DFT results

DFT-r2SCAN gives tetragonal ZnPt6Zr in P4/mmm a bulk modulus K of 236 GPa. DFT-r2SCAN gives Ba2MgIn in Cmcm a bulk modulus K of 22 GPa. DFT-r2SCAN predicts that cubic lanthanum gallium oxide in Pm-3m has a bulk modulus K of 200 GPa. Measurements on LaGaO3 (Pnma) find a bulk modulus of 172 GPa (isothermal equation of state from diffraction to 2.2 GPa). r2SCAN+rVV10 gives hexagonal Bi3Ba10Sb3 in P-62m a bulk modulus K of 28 GPa. r2SCAN+U predicts that triclinic Cr3Ca5O13 in P1 has a bulk modulus K of 72 GPa. DFT-r2SCAN gives tetragonal Bi2GdO4Cl in P4/mmm a bulk modulus K of 76 GPa. DFT-r2SCAN predicts that BaHfZn4 in P6/mmm has a bulk modulus K of 63 GPa. DFT-r2SCAN predicts that W6AlSi in Pm-3 has a bulk modulus K of 283 GPa. r2SCAN+rVV10 predicts that Sr2SnGeSe5 in Cmc21 has a bulk modulus K of 40 GPa. DFT-r2SCAN predicts that La3Au2In3 in P-62m has a bulk modulus K of 64 GPa. r2SCAN+rVV10 predicts that monoclinic BiBa6P3 in P21/m has a bulk modulus K of 29 GPa. DFT-r2SCAN predicts that orthorhombic SnErGe in Cmcm has a bulk modulus K of 74 GPa.